We ran PBE on Li3In (Fm-3m) and found that its mean atomic volume is 18.4 Å3/atom.

We ran r2SCAN+U on K2MnO3 (C2/c) and found that its mean atomic volume is 14.7 Å3/atom.

When zirconium niobium silicide (Zr2Nb3Si4) (No. 14) is calculated with PBEsol, the mean atomic volume is 16.4 Å3/atom.

We ran r2SCAN on the Th-Co-Ga compound ThCoGa4 (No. 63) and found that its mean atomic volume is 17.6 Å3/atom.

When lithium iron fluoride (LiFe2F5) (No. 70) is calculated with r2SCAN+U, the mean atomic volume is 13.6 Å3/atom.

When lithium yttrium copper phosphide (LiYCu2P2) (No. 164) is calculated with r2SCAN, the mean atomic volume is 15.0 Å3/atom.

We ran r2SCAN on BaFeNiSb2 (I-4m2) and found that its mean atomic volume is 24.3 Å3/atom.

When the Ta-Fe-Al compound TaFe4Al8 (No. 139) is calculated with r2SCAN, the mean atomic volume is 13.7 Å3/atom.

We ran r2SCAN on LiPF6 (No. 148) and found that its mean atomic volume is 10.7 Å3/atom.

When KTaS3 (P21) is calculated with r2SCAN+rVV10, the mean atomic volume is 24.8 Å3/atom.

When the Ta-Os-Cu compound Ta4Os3Cu (No. 229) is calculated with PBE, the mean atomic volume is 16.0 Å3/atom.

We ran r2SCAN on α-LiFeO2-type LiInO2 and found that its mean atomic volume is 10.9 Å3/atom.

When strontium zirconium nitride (SrZrN2) (No. 166) is calculated with rev-vdW-DF2, the mean atomic volume is 14.5 Å3/atom.

We ran r2SCAN on the K-Hg compound KHg4 (No. 63) and found that its mean atomic volume is 30.5 Å3/atom.

We ran r2SCAN on antifluorite Mg2Sn (No. 225) and found that its mean atomic volume is 25.8 Å3/atom. Experiment gives Mg2Sn (Fm-3m) a volume of 25.80 Å³/atom (diffraction).

We ran HSEsol on potassium gold sulfide (KAuS2) (No. 127) and found that its mean atomic volume is 24.2 Å3/atom.

When calcium uranium tantalum oxide (Ca4UTaO9) (No. 158) is calculated with r2SCAN, the mean atomic volume is 14.2 Å3/atom.

We ran HSEsol on cesium scandium telluride (CsScTe2) (No. 122) and found that its mean atomic volume is 43.9 Å3/atom.

We ran r2SCAN+rVV10 on La3CBr5 (No. 15) and found that its mean atomic volume is 29.9 Å3/atom.

We ran HSE06 on Sc2O2S (No. 194) and found that its mean atomic volume is 13.4 Å3/atom. As measured, Sc2O2S (P63/mmc) has a volume of 13.43 Å³/atom (diffraction).

When copper manganese fluoride (CuMnF4) (No. 14) is calculated with PBE+U, the mean atomic volume is 13.3 Å3/atom.

We ran r2SCAN on strontium osmium oxide (Sr2OsO5) (No. 15) and found that its mean atomic volume is 14.4 Å3/atom.

We ran PBE on the Rb-Au compound RbAu (No. 194) and found that its mean atomic volume is 56.0 Å3/atom. Experimentally, RbAu (Pm-3m) has a volume of 34.41 Å³/atom (293 K, diffraction).

When Cu2Fe2TeSeS2 (No. 5) is calculated with PBEsol, the mean atomic volume is 19.2 Å3/atom.